Calculated properties

At the HSE06 level, AlAs3Ga2 (P3m1) (under biaxial strain of +2.4% in the (0001) plane, other dimensions fixed) shows a calculated E_gap of 1.09 eV.
At the PBEsol level, tungsten trioxide (P-421m) (+0.5% [110] uniaxial strain) shows an average volume per atom of 13.9 A^3/atom. Experimentally, unstrained WO3 (P21/c) has a volume of 13.22 Å³/atom (diffraction).
According to PBE+D3(BJ), Cd4SSeTe2 (Pm) (+0.5% uniaxial strain along [010]) (remark: doubtful: the gap is so narrow that the bands may be crossed or inverted) has a calculated E_gap of 0.11 eV.
At the r2SCAN level, Ta3NbCN3 (Cm) shows an average volume per atom of 13.3 A^3/atom.
At the PBEsol level, CsCl-type LiAu (Pm-3m) (remark: without LO-TO splitting) shows a highest phonon wavenumber at q = 0 (without LO–TO splitting) of 354 cm⁻¹.
According to PW91+SOC, ordered ZnS0.5Se0.5 (P-4m2) has a calculated E_gap of 1.55 eV.
At the PET-OMat-S (machine-learned potential) level, MgNiSe2 (Cm) shows a G_H of 12.66 GPa and a Young's modulus (Voigt–Reuss–Hill average) of 34.90 GPa.
At the GFN1-xTB (tight binding) level, Pb3SnSeTe3 (P4/mmm) shows a C44 of 14.95 GPa, a Poisson's ratio (Voigt–Reuss–Hill average) of 0.293, a longitudinal sound velocity v_l (polycrystalline) of 4.238 km s⁻¹, an isotropic aggregate V_S of 2.292 km s⁻¹ and a Debye temperature from elastic wave velocities of 251.2 K.
At the PET-MAD-S 1.6 (machine-learned potential) level, lead indium niobate (P4/mmm) shows a lowest q = 0 optical phonon frequency ν_opt (minus sign if imaginary) of -223.7 cm⁻¹.
At the PBEsol level, Cs2H6InTi (Fm-3m) shows a magnetic moment per atom of 0.10 μ_B/atom.
At the optB88-vdW level, spinel CdAl2S4 (Fd-3m) shows an average volume per atom of 20.0 A^3/atom. When CdAl2S4 (I-4) is measured, the volume is 22.82 Å³/atom (diffraction).
At the PBEsol level, AlGaO4Zn (Imma) (+1.5% equibiaxial strain in (100)) shows a calculated E_gap of 2.96 eV.
According to SCAN, PbSrZr2O6 (P4/mmm) has a conduction-band effective mass of 0.83 m_0.
At the PET-OMAD-S (machine-learned potential) level, ordered Ga0.5Al0.5P (P3m1) (using the GaAlAs2 cell parameters) shows a G_H of 40.28 GPa, a Young's modulus (Voigt–Reuss–Hill average) of 94.28 GPa, a C11 of 105.7 GPa, a C12 of 24.57 GPa, a C13 of 13.11 GPa and a C33 of 115.9 GPa.
At the SCAN level, V2MoRu (Fm-3m) (at 4.5 GPa) shows a calculated E_gap of 0.00 eV.
At the PBEsol level, ordered Zr0.75Hf0.25O2 (Pmm2) (+1% [001] uniaxial strain) (remark: doubtful) shows a hole effective mass m_h* harmonically averaged over directions of 1.211 m_0.
According to MACE-MPA-0 (machine-learned potential), rock-salt PbTe (Fm-3m) (remark: without LO-TO splitting) has a highest phonon wavenumber at q = 0 (without LO–TO splitting) of 33 cm⁻¹. When PbTe (Fm-3m) is measured, the highest zone-centre phonon is 31.46 cm⁻¹ (rocksalt, 296 K, inelastic neutron scattering).
At the PET-OMat-S (machine-learned potential) level, Ba2EuSi6 (P-3m1) (remark: without LO-TO splitting) shows a highest phonon wavenumber at q = 0 (without LO–TO splitting) of 406 cm⁻¹.
According to PBEsol, δ-titanium hydride (Fm-3m) has an average volume per atom of 7.0 A^3/atom. In the lab, TiH2 (Fm-3m) shows a volume of 7.25 Å³/atom (diffraction).
According to PBE, CuF4In (R-3m) has a largest atomic spin magnetic moment of 0.125 μB.
According to PBE, kyanite (Al2O5Si) (P-1) (+3% [001] uniaxial strain) has a distance from oxygen to the furthest atom in its first coordination sphere of 2.020 Å and an avg. transverse strain ε_T of -0.691 %.
At the PBEsol level, V2SbTe (P-6m2) (remark: not the ground state) shows a ΔE_f of -0.08 eV per atom.
At the GW (G0W0@PBE) level, thallium arsenic selenide (R3m) shows a calculated E_gap of 1.23 eV. As measured, it has a band gap of 1.3 eV.
At the PBE+D3(BJ) level, a sheet of V4SSeTe6 shows a mean nearest-neighbour distance of 2.533 Å, a thickness between the outermost atoms of 9.900 Å, a length of lattice vector a of 3.288 Å, a length of lattice vector b of 6.337 Å and a V-site bond length averaged over the 8 nearest neighbours of 2.711 Å.
According to LDA, ordered InSb0.75P0.25 (P-43m) (-1.5% [110] uniaxial strain) has an energy relative to the unstrained structure of 1.321 meV/atom and an axial stress under uniaxial loading (tensile positive) of -0.956 GPa.
At the PBE+U level, C5Gd4Ni2Pt (C2/m) shows an average volume per atom of 15.9 A^3/atom.
At the PBEsol level, alpha-GeTe (R3m) shows a bulk modulus B_0 of 53 GPa. Experiment gives GeTe (R3m) a bulk modulus of 38.7 GPa (rhombohedral, ceramic, 300 K, derived from ultrasonic sound velocities).
At the WC level, O9Pb3SnTi2 (P4/mmm) (remark: doubtful: it includes the strain energy of another functional's geometry) shows a ΔE_f of -2.03 eV per atom.
According to LAK, Cu2Pt (P-3m1) has a D(E) averaged from about 0.2 eV below to about 0.2 eV above E_F of 0.327 states/eV per atom.
At the PET-MAD-S 1.6 (machine-learned potential) level, Sr2PH (P4/mmm) shows a C44 of 16.03 GPa, a Poisson's ratio (Voigt–Reuss–Hill average) of 0.228, a longitudinal sound velocity v_l (polycrystalline) of 4.793 km s⁻¹, an isotropic aggregate V_S of 2.845 km s⁻¹ and a Debye temperature from elastic wave velocities of 320.8 K.
At the PBEsol level, AlInO6Sc2 (R3) shows a conduction-band effective mass of 0.50 m_0.
At the PBEsol+D3(BJ) level, indium antimonide (R-3m) (under 2 GPa pressure) shows an average volume per atom of 24.2 A^3/atom. Measurements on InSb (F-43m) at ambient pressure find a volume of 33.85 Å³/atom (diffraction).